{"formula": "Mg₃ZnS₄", "sg": "P-43m, cubic", "xc": "Boltzmann equation in r2SCAN", "wave-like tunneling fraction of the lattice thermal conductivity at 300 K from the Boltzmann transport equation with r2SCAN [%]": 1.53, "highest-to-lowest directional ratio of lattice thermal conductivity κ_l at 300 K obtained by solving the BTE with r2SCAN force constants": 1.00, "lowest principal lattice thermal conductivity at 300 K from the phonon Boltzmann equation with r2SCAN force constants [W/mK]": 17.72, "average phonon broadening relative to mode frequency at 300 K from the BTE with the r2SCAN functional [%]": 0.78, "r2SCAN direction-averaged lattice thermal conductivity κ_L at 300 K [W/mK]": 17.72}
{"formula": "Tm₂C₂Te", "sg": "C2/c, monoclinic", "xc": "Boltzmann equation in r2SCAN+rVV10", "wave-like tunneling fraction of the lattice thermal conductivity at 300 K from the Boltzmann transport equation with r2SCAN [%]": 4.75, "average phonon broadening relative to mode frequency at 300 K from the BTE with the r2SCAN functional [%]": 2.23}
{"formula": "Cu₂S", "sg": "P4₃2₁2, tetragonal", "xc": "Boltzmann equation in r2SCAN", "wave-like tunneling fraction of the lattice thermal conductivity at 300 K from the Boltzmann transport equation with r2SCAN [%]": 20.53, "highest-to-lowest directional ratio of lattice thermal conductivity κ_l at 300 K obtained by solving the BTE with r2SCAN force constants": 1.32, "lowest principal lattice thermal conductivity at 300 K from the phonon Boltzmann equation with r2SCAN force constants [W/mK]": 0.90, "average phonon broadening relative to mode frequency at 300 K from the BTE with the r2SCAN functional [%]": 6.32, "average lattice thermal conductivity at 300 K from the Boltzmann transport equation with r2SCAN [W/mK]": 1.09, "experiment": "Cu2S (phase not stated): thermal conductivity 0.418 W/(m K) (293.2 K, electrical conductivity 370 S/cm)"}
{"formula": "CdAlBiTe", "sg": "R3m", "xc": "Boltzmann equation in r2SCAN+rVV10", "wave-like tunneling fraction of the lattice thermal conductivity at 300 K from the Boltzmann transport equation with r2SCAN [%]": 0.64, "highest-to-lowest directional ratio of lattice thermal conductivity κ_l at 300 K obtained by solving the BTE with r2SCAN force constants": 1.13, "lowest principal lattice thermal conductivity at 300 K from the phonon Boltzmann equation with r2SCAN force constants [W/mK]": 5.76, "average phonon broadening relative to mode frequency at 300 K from the BTE with the r2SCAN functional [%]": 1.13, "average κ_lat (r2SCAN+vdW, 300 K) [W/mK]": 6.25}
{"formula": "Ca₂Ga₄Si₅O₁₈", "sg": "Cccm, orthorhombic", "xc": "Boltzmann equation in r2SCAN", "wave-like tunneling fraction of the lattice thermal conductivity at 300 K from the Boltzmann transport equation with r2SCAN [%]": 18.76, "average phonon broadening relative to mode frequency at 300 K from the BTE with the r2SCAN functional [%]": 2.23}
{"formula": "MgBe₂S₃", "sg": "Cc, monoclinic", "xc": "Boltzmann equation in r2SCAN", "wave-like tunneling fraction of the lattice thermal conductivity at 300 K from the Boltzmann transport equation with r2SCAN [%]": 1.28, "highest-to-lowest directional ratio of lattice thermal conductivity κ_l at 300 K obtained by solving the BTE with r2SCAN force constants": 1.03, "lowest principal lattice thermal conductivity at 300 K from the phonon Boltzmann equation with r2SCAN force constants [W/mK]": 21.75, "average phonon broadening relative to mode frequency at 300 K from the BTE with the r2SCAN functional [%]": 0.65, "r2SCAN direction-averaged lattice thermal conductivity κ_L at 300 K [W/mK]": 22.1}
{"formula": "HfOS", "sg": "P2₁3, cubic", "xc": "Boltzmann equation in r2SCAN", "wave-like tunneling fraction of the lattice thermal conductivity at 300 K from the Boltzmann transport equation with r2SCAN [%]": 1.31, "highest-to-lowest directional ratio of lattice thermal conductivity κ_l at 300 K obtained by solving the BTE with r2SCAN force constants": 1.00, "lowest principal lattice thermal conductivity at 300 K from the phonon Boltzmann equation with r2SCAN force constants [W/mK]": 9.01, "average phonon broadening relative to mode frequency at 300 K from the BTE with the r2SCAN functional [%]": 0.77, "average lattice thermal conductivity at 300 K from the Boltzmann transport equation with r2SCAN [W/mK]": 9.01, "average lattice thermal conductivity at 300 K for a grain size of 20 nm (r2SCAN) [W/mK]": 3.08}
{"formula": "orthorhombic SrSnO₃", "sg": "Pnma, orthorhombic", "xc": "Boltzmann equation in r2SCAN", "wave-like tunneling fraction of the lattice thermal conductivity at 300 K from the Boltzmann transport equation with r2SCAN [%]": 9.51, "highest-to-lowest directional ratio of lattice thermal conductivity κ_l at 300 K obtained by solving the BTE with r2SCAN force constants": 1.06, "lowest principal lattice thermal conductivity at 300 K from the phonon Boltzmann equation with r2SCAN force constants [W/mK]": 4.71, "average phonon broadening relative to mode frequency at 300 K from the BTE with the r2SCAN functional [%]": 2.64, "average lattice thermal conductivity at 300 K from the Boltzmann transport equation with r2SCAN [W/mK]": 4.87, "average lattice thermal conductivity at 300 K for a grain size of 20 nm (r2SCAN) [W/mK]": 2.56, "experiment": "thermal conductivity 4.5 W/(m K) (polycrystal, 295 K)"}